{"formula": "Al2B4N5P", "sg": "R3", "case": "sheet, 2 layers", "xc": "r2SCAN", "remark": "doubtful", "electron affinity (EA) [eV]": 4.15}
{"formula": "chalcopyrite copper gallium telluride", "sg": "I4̄2d, tetragonal", "case": "Ag atom occupying a Cu lattice site, Ag doping level: 10%", "experimental value": "undoped CuGaTe2 (chalcopyrite, I-42d): band gap 1.23 eV", "xc": "GW (G₀W₀@PBE)", "calculated maximum gap around the Fermi energy [eV]": 0.860, "calculated HOMO-LUMO gap [eV]": 0.860}
{"formula": "palladium phosphide sulfide (001) surface", "sg": "P2₁3, cubic", "case": "film thickness 14.5 Å", "xc": "r2SCAN", "remark": "doubtful: it includes the strain energy of another functional's geometry", "γ_surf [J m-2]": 0.40}
{"formula": "N₄NbTa₂V", "sg": "P6̄m2, hexagonal", "case": "C atom occupying a N lattice site (next to 3 Ta and 3 V), sublattice concentration 1/16", "xc": "WC", "remark": "doubtful: it includes the strain energy of another functional's geometry", "substitution energy [eV]": 2.26}
{"formula": "CsHSe (100) surface", "sg": "P2₁/m, monoclinic", "case": "film thickness 9.5 Å", "xc": "r2SCAN", "ionization potential (IP) [eV]": 4.28}
{"formula": "AgCl₂K₅O₂", "sg": "Cmmm, orthorhombic", "case": "neutral K monovacancy (14-fold site), 30-atom host supercell, chemical potentials taken from the elemental phases", "xc": "r2SCAN", "formation energy [eV]": 2.22}
{"formula": "BaYCuTe3", "sg": "Cmcm", "case": "Zn substituting for Cu, 25% Zn", "xc": "vdW-DF-cx", "calculated maximum gap around the Fermi energy [eV]": 0.642, "calculated HOMO-LUMO gap [eV]": 0.000}
{"formula": "Co₃Ni₂Pt (001) surface", "sg": "I4₁/amd, tetragonal", "case": "film thickness 15.8 Å", "xc": "SOGGA", "N(E) within ~0.2 eV of EF [states/eV per atom]": 1.235, "spin polarization near EF [%]": -75.59, "maximum site-projected spin moment [μ_B]": 1.929}
{"formula": "Co₂HfSi₂", "sg": "I4/mmm, tetragonal", "xc": "r2SCAN", "N(E) within ~0.4 eV of EF [states/eV per atom]": 0.474}
{"formula": "gamma-TiAl", "sg": "P4/mmm", "case": "Zr substituting for Al, 1 in 16", "xc": "HSEsol", "N(E) within ~0.4 eV of EF [states/eV per atom]": 0.623}
{"formula": "ordered In₀.₈Ga₀.₂P₀.₄Sb₀.₆", "sg": "P1, triclinic", "case": "Al atom occupying an In lattice site (site 1 of 4), sublattice concentration 1/16", "xc": "PBEsol", "substitution energy [eV]": -0.36}
{"formula": "Ag₂CrF₈Ga (010) surface", "sg": "Cmmm, orthorhombic", "case": "film thickness 11.4 Å", "xc": "LDA", "ionization potential (IP) [eV]": 6.47}
{"formula": "AuP₄Sn₅ (100) surface", "sg": "I4/mmm, tetragonal", "case": "film thickness 7.8 Å", "xc": "LDA", "remark": "doubtful: the k-mesh, or the interpolation on it, may be too coarse", "WF [eV]": 4.76}
{"formula": "AgScY₂ (110) surface", "sg": "P4/mmm, tetragonal", "case": "film thickness 4.9 Å", "xc": "r2SCAN", "γ_surf [J m-2]": 0.92}
{"formula": "La₅Mg₆Sr", "case": "film, in (001) orientation,, slab thickness ca. 8 Å, Miller indices {110} in the underlying cubic lattice, Lu substitution at the outermost La positions", "xc": "MVS", "remark": "doubtful", "N(E) within ~0.2 eV of EF [states/eV per atom]": 0.812}
{"formula": "Ag₂BaGeS₄", "sg": "I222, orthorhombic", "case": "neutral Ag-on-Ba antisite defect, simulation box of 32 atoms", "experimental value": "undoped Ag2BaGeS4 (I-42m): band gap 2.02 eV (powder, UV-Vis-NIR diffuse reflectance)", "xc": "rev-vdW-DF2", "calculated maximum gap around the Fermi energy [eV]": 0.605, "calculated HOMO-LUMO gap [eV]": 0.000}
{"formula": "OSiY", "sg": "R3̄m, rhombohedral", "xc": "HSE06", "calculated Eg^dir [eV]": 1.542}
{"formula": "KLaO₆Ti₂", "sg": "Imm2, orthorhombic", "case": "Zr atom occupying a La lattice site, sublattice concentration 1/4", "xc": "r2SCAN", "remark": "doubtful", "total magnetic moment per cell [μ_B]": 0.479, "maximum site-projected spin moment [μ_B]": 0.055}
{"formula": "gupeiite (triiron silicide)", "case": "Pt atom occupying a Fe lattice site (next to 4 Fe and 4 Si), sublattice concentration 1/24", "xc": "PBEsol", "lattice parameter a [Å]": 5.564, "⟨dNN⟩ (dopant site, 8-fold coordination) [Å]": 2.499, "change in average atomic volume [%]": 1.958}
{"formula": "Mg4Pt2PdZn", "sg": "C2/m", "xc": "AM05", "N(E) within ~0.4 eV of EF [states/eV per atom]": 0.335}
{"formula": "Au₄InSi₃Sr₂", "sg": "P4̄m2, tetragonal", "xc": "r2SCAN", "N(E) within ~0.4 eV of EF [states/eV per atom]": 0.367}
{"formula": "NbSn₂ (100) surface", "sg": "I4/mmm, tetragonal", "case": "film thickness 3.6 Å", "xc": "HSEsol", "WF [eV]": 4.40}
{"formula": "HfN₄Sc₅", "case": "film, in (100) orientation,, about 13 Å thick, orientation given in the ordered crystal's axes, with indium in place of the outermost scandium", "xc": "PBEsol", "mean NN distance [Å]": 2.188, "thickness excluding van der Waals radii [Å]": 13.34, "nearest-neighbour separation between a substitutional atom and the host film [Å]": 2.271}
{"formula": "AuLi₂Sn₃Sr₃", "sg": "R32, rhombohedral", "xc": "PET-OMAD-S (machine-learned potential)", "remark": "doubtful: the cell and its end members may not have kept one structure", "enthalpy of mixing ΔH_mix from the P6̄m2 end members SrLiSn and SrAuSn [meV per atom]": 9.387}
{"formula": "CuPSr", "sg": "P6̄m2, hexagonal", "xc": "PET-OMat-S (machine-learned potential)", "frequency of the lowest Γ-point optical mode (negative values denote imaginary frequencies) [1/cm]": 129.3}
{"formula": "HgS₂Zr (112̄0) surface", "sg": "R3̄m, rhombohedral", "case": "film thickness 7.2 Å", "xc": "SG4", "remark": "doubtful: it includes the strain energy of another functional's geometry", "γ_surf [J m-2]": 0.50}
{"formula": "AgNCO", "sg": "Cmcm", "case": "Si substituting for O, 12.5% Si", "xc": "rVV10", "total magnetic moment per cell [μ_B]": 2, "maximum site-projected spin moment [μ_B]": 0.160}
{"formula": "Ru₃Si₂Ta₂", "sg": "R3m, rhombohedral", "xc": "HSE06", "calculated maximum gap around the Fermi energy [eV]": 0.879, "calculated HOMO-LUMO gap [eV]": 0.879}
{"formula": "Ca2GaAl2", "sg": "C2/m", "xc": "HSE06", "N(E) within ~0.2 eV of EF [states/eV per atom]": 0.334}
{"formula": "Ti3Co5", "sg": "Pbam", "case": "neutral Ti vacancy (10-fold site), 32-atom cell, Ti-rich", "xc": "PBEsol", "formation energy [eV]": 2.97}
{"formula": "ordered Zr₀.₅Ti₀.₅Se₂", "sg": "P2/m, monoclinic", "case": "C atom occupying a Se lattice site (next to 1 Ti and 2 Zr), sublattice concentration 1/16", "xc": "r2SCAN", "N(E) within ~0.4 eV of EF [states/eV per atom]": 0.320}
{"formula": "CLaSi₂V₂", "sg": "P4/mmm, tetragonal", "case": "neutral C monovacancy, 24-atom host supercell, chemical potentials taken from the elemental phases", "xc": "MS1", "remark": "doubtful: it includes the strain energy of another functional's geometry", "formation energy [eV]": 1.02}